First-principles data

formula & symmetry & system & method & remark & net magnetic moment [μB per atom] & expt. \\
\hline
Li2VO3 & Cc, #9 & - & HSEsol & - & 0.17 & - \\
CrMnSeTe & P3m1 & on the lattice of CrFeSeTe & PW91 & - & 1.56 & - \\
TlMnF3 & Pm-3m & +1.5% uniaxial strain along [001] & r²SCANh & - & 0.00 & - \\
La2NiSnO6 & P2_1/c, #14 & ↑↓↑↓ spin stacking of (001) planes & DFT (PBE) & - & 0.00 & - \\
CsTlVF6 & Imma, #74 & - & DFT (r2SCAN) & - & 0.11 & - \\
MnFeNi6 & P4/mmm, #123 & - & DFT (r2SCAN) & - & 1.37 & - \\
FeCoPdNi & Pmmm, #47 & - & RPBE & - & 1.45 & Fe0.25Co0.25Ni0.25Pd0.25 (alloy, Fm-3m): saturation moment per atom = 1.478 μB (magnetization isotherm at 50 K) \\
MnFe2Pt & Pmm2, #25 & under uniaxial strain of +1.5% in the [010] direction & DFT-LDA & - & 2.26 & - \\
LuAg2RuO4 & C2/m, #12 & - & DFT (r2SCAN) & - & 0.12 & - \\
ZrCr4N5 & R-3m, #166 & - & DFT (PBE) & - & 1.03 & - \\
PdMn & P4/mmm & on the lattice of NiMn & DFT (PBE) & - & 2.11 & - \\
MnFe2Ni3 & Pmmm, #47 & +1.5% (100) biaxial strain & DFT (r2SCAN) & doubtful: it relaxed to a cell whose proportions differ from the given one's by over 8% & 1.96 & - \\